With r2SCAN, we obtain for KInTe2 (I-42d) a net moment of 0.0 μB per atom.

Calculations on KAu3S2 (P2_13) with HSEsol yield a calculated least direct gap of 3.62 eV, a density of 6.00 g/cm³ and an energy above competing phases of 15 meV/atom.

With r2SCAN+U+rVV10, we obtain for K2MnCl4 (I4/mmm) an energy of formation of -2.0 eV per atom.

Calculations on Sc3Cu4Si4 (Immm) with PBEsol, at 300 K with vibrations yield a volume at 300 K with vibrations by PBEsol of 14.80 Å³ per atom.

Calculations on Lu2ZrS4 (Cmmm) with r2SCAN yield a shear modulus of 51 GPa and a Young's modulus of 127 GPa.

Calculations on K2PdC2 (P-3m1) with DD-r2SCANH with spin-orbit coupling yield a calculated band gap of 2.6 eV. Experiment gives K2PdC2 (P-3m1) an optical gap of 2.55 eV (at the absorption edge's inflection point, at an unstated temperature, by diffuse reflectance, on a powder).

Calculations on BiSb(BO3)2 (P1) with HSE06 yield a calculated least direct gap of 4.87 eV.

With r2SCAN+rVV10, we obtain for BiRhSe2S (Pnma) an energy above competing phases of 25 meV/atom.

Calculations on CuFeVS4 (P-42c) with r2SCAN yield a largest atomic moment of 3.19 μB, a magnetisation of 0.00 T and a lead of parallel spins over the best other order of -29.8 meV per magnetic atom.

Calculations on Li5GeN3 (Cc) with r2SCAN yield a net moment of 0.0 μB per atom.

With r2SCAN, we obtain for Nb5NiAuAl (Fmmm) an energy of formation of -0.2 eV per atom.

With HSE06, we obtain for KTlSe2 (I4/mcm) a calculated least direct gap of 2.02 eV, a density of 5.56 g/cm³ and an energy above competing phases of -34 meV/atom.

Calculations on ErSF (P6_3mc) with PBE yield a density of 6.30 g/cm³ and an energy above competing phases of 18 meV/atom. In the lab, ErSF (tetragonal PbFCl type, P4/nmm) shows a density of 7.63 g/cm³ (X-ray density).

Calculations on ThSe3 (P21/m) with r2SCAN+rVV10 yield an energy of formation of -1.6 eV per atom.

Calculations on PtB (I4/mmm) with PBE yield a net moment of 0.0 μB per atom.

With r2SCAN+rVV10, we obtain for CsRbO (P2_1/c) a volume of 26 Å³ per atom.